According to WC, LaAgMg3In2 (P-4m2) has a calculated band gap of 0.00 eV.
At the sX-LDA level, ordered ZnS0.25Te0.75 (Cm) shows a calculated band gap of 1.50 eV.
According to DFT-HSE06, TiAgNaRb2Se4 (C222) (under 2 GPa) has a calculated band gap of 2.24 eV.
At the optB86b-vdW level, Sn2La4Ca2AsN (I4/mmm) shows a calculated band gap of 0.00 eV.
At the DFT-HSE06 level, LaScIn2N4 (C2/m) shows a calculated band gap of 2.39 eV.
At the DD-PBE0 level, AlLuIn2S6 (R3) shows a calculated band gap of 2.46 eV.
At the r²SCAN0 level, Ca6Se3TeS2 (C2/m) shows a calculated band gap of 3.81 eV.
According to DFT-PBEsol, barium diazenide (I4/mmm) (constrained to the SrN2 lattice) has a calculated band gap of 0.00 eV.
At the DFT-PBEsol level, HfCa5BaO8 (Immm) shows a calculated band gap of 3.35 eV.
At the DFT-HSE06 level, Bi2O2Se (I4/mmm) (+1% uniaxial strain along [100]) shows a calculated band gap of 0.98 eV.
According to HSE06+D3(BJ), TeSe2 (C2) (biaxially strained by -0.75% in the (010) plane) has a calculated band gap of 1.24 eV.
According to DFT-PBEsol, ZrCuGe (P-62m) has a calculated band gap of 0.00 eV.
According to HISS, Sn2GeSi5 (R3m) has a calculated band gap of 0.72 eV.
At the DD-r²SCANH level, cadmium dichloride (P3m1) shows a calculated band gap of 6.54 eV. In experiments on CdCl2 (R-3m), the band gap is 6.4 eV (single crystal, near-normal-incidence reflectance).
According to DFT (LDA), ordered Mg0.5Zn0.5S0.75Te0.25 (Amm2) (under 1 GPa) has a calculated band gap of 0.83 eV.
According to DFT-r2SCAN, In7PAs6 (R3m) (under 2 GPa) has a calculated band gap of 0.35 eV.